Simulation summary

[GGA-PBE] titanium mononitride (Fm-3m), using the ScN cell parameters: computed bandgap energy = 0.00 eV [experiment: unstrained TiN (rock-salt (B1), Fm-3m): band gap 0 eV (a metal, no gap)]
[r²SCAN] orthorhombic platinum monogermanide (remark: doubtful: it includes the strain energy of another functional's geometry): E_f = -0.48 eV per atom [experiment: formation enthalpy -90.79 kJ/mol (direct synthesis calorimetry)]
[WC] FeCoPt2 (Pmmm) (remark: doubtful: it includes the strain energy of another functional's geometry): E_f = 0.05 eV per atom
[PBE+D3(BJ)] WMoS4 (P-6m2), (0001)-plane biaxial strain: -1.5%: computed bandgap energy = 0.85 eV [experiment: unstrained WMoS4 (alloy, P63/mmc): band gap 1.4 eV (photoluminescence at ambient conditions)]
[GGA-PBE] Sn (P63/mmc): density of states at the Fermi level = 0.036 states/eV per atom
[GGA-PBE] HfZrNi2Sn2 (R3m), (11-20)-plane biaxial strain: +3%: lattice constant c = 21.88 Å, ρ_calc = 8.652 g/cc, average nearest-neighbour interatomic distance = 2.654 Å, shortest Sn–neighbor distance in the first coordination shell = 2.660 Å, maximum first-shell bond length around tin = 2.747 Å, ε_⊥ (normal to the (11-20) plane) = -2.024 %
[GGA-PBE] Pb5ZnS4Se2 (C2/m) (remark: doubtful): electron effective mass m* = 0.36 m₀
[r²SCAN] Y2Sc5InN8 (C222): atomic volume = 12.5 Å³ per atom
[GGA-PBEsol] wurtzite AlP (P63mc), +3% uniaxial strain along [1-100]: atomic volume = 21.1 Å³ per atom
[GGA-PBE] In3Ga2PSb4 (R3m): a = 4.477 Å, lattice constant c = 54.96 Å, ρ_calc = 5.232 g/cc, average nearest-neighbour interatomic distance = 2.672 Å
[GFN1-xTB (tight binding)] rutile-type ruthenium(IV) oxide, under uniaxial strain of +0.5% in the [001] direction (remark: without LO-TO splitting): maximum zone-center phonon frequency (no LO-TO splitting) = 535 cm-1 [experiment: unstrained RuO2 (rutile, P42/mnm): highest zone-centre phonon 716 cm⁻¹ (single crystal, B2g, highest of Raman-active modes only, Raman scattering)]
[PET-OMAD-S (machine-learned potential)] Na2PtO2 (Immm), (001)-plane biaxial strain: +2.4%, cell clamped out of plane: lowest q = 0 optical phonon frequency ν_opt (minus sign if imaginary) = 106.5 cm-1
[PBEsol+U] PbF2 (Fm-3m): computed min. direct gap = 4.462 eV [experiment: band gap 5.0 eV (CaF2 type, approximate)]
[GGA-PBE] WTi2SnS8 (C2/m), under uniaxial strain of +2% in the [001] direction: atomic volume = 21.6 Å³ per atom
[HSE06@PBE] 3R-molybdenum diselenide, (0001)-plane biaxial strain: -2%: computed bandgap energy = 1.23 eV [experiment: MoSe2 (R3m): optical gap 1.54 eV (nanostructure, 1 layer, photoluminescence)]
[rSCAN] IrPdGe2 (Pmc21): DOS within ~0.2 eV of E_F = 0.169 states/eV per atom
[PET-OMAD-S+D3(BJ) (machine-learned potential)] HfSSe (P3m1), (0001)-plane biaxial strain: -0.5%: strain-induced change in total energy = 0.485 meV/atom, avg. in-plane stress (+ = tension) = -0.734 GPa
[PET-OMat-S (machine-learned potential)] Heusler Ni2MnSb: E_f = -0.13 eV per atom
[HSE06@PBE] Zn2SSe (R3m), +2.25% [1-100] uniaxial strain, lateral dimensions fixed: computed min. direct gap = 2.230 eV
[rigid-ion Morse (force field)] rock-salt magnesia: polycrystalline longitudinal elastic wave velocity v_l = 9.292 km s⁻¹, aggregate shear-wave velocity V_S = 5.363 km s⁻¹, Debye temperature from elastic constants = 836.1 K [experiment: longitudinal speed of sound 9.5 km/s (298 K), transverse speed of sound 6.05 km/s (rock salt, polycrystal), Debye temperature 950 K (from elastic constants, approximate value)]
[GGA-PBE] Co5B2Si2 (P63/mmc): net magnetization = 0.00 μB per atom
[GGA-PBEsol] Al2PAs (P3m1): Debye temperature from elastic constants = 443.1 K
[GGA-PBE] L10 PtZn (P4/mmm), (001)-plane biaxial strain: +1%: lowest q = 0 optical phonon frequency ν_opt (minus sign if imaginary) = 151.1 cm-1
[PBE0@PBE] As2SiO5 (Cmc21): computed min. direct gap = 5.497 eV
[SevenNet-0 (machine-learned potential)] GeBiSbS4, freestanding sheet (remark: without LO-TO splitting): maximum zone-center phonon frequency (no LO-TO splitting) = 272 cm-1
[GGA-PBE] Ta2NbN3 (P-6): atomic volume = 11.5 Å³ per atom
[SCAN] La2YTaO7 (Cmmm) (remark: doubtful): electron effective mass m* = 0.96 m₀
[GGA-PBE] MgHfO3 (C2/m): atomic volume = 13.1 Å³ per atom
[PET-OMat-S (machine-learned potential)] CdC12, freestanding sheet: lowest q = 0 optical phonon frequency ν_opt (minus sign if imaginary) = -44.41 cm-1
[MS2] elpasolite Rb2KCrF6: electron effective mass m* = 2.61 m₀
[PET-OMat-S (machine-learned potential)] W3Mo5N8 (Cm), (001)-plane biaxial strain: +3%, cell clamped out of plane: strain-induced change in total energy = 35.47 meV/atom, avg. in-plane stress (+ = tension) = 17.82 GPa
[r²SCAN] manganese metagermanate (R3c), at 2.5 GPa (remark: not the ground state): net magnetization = 1.00 μB per atom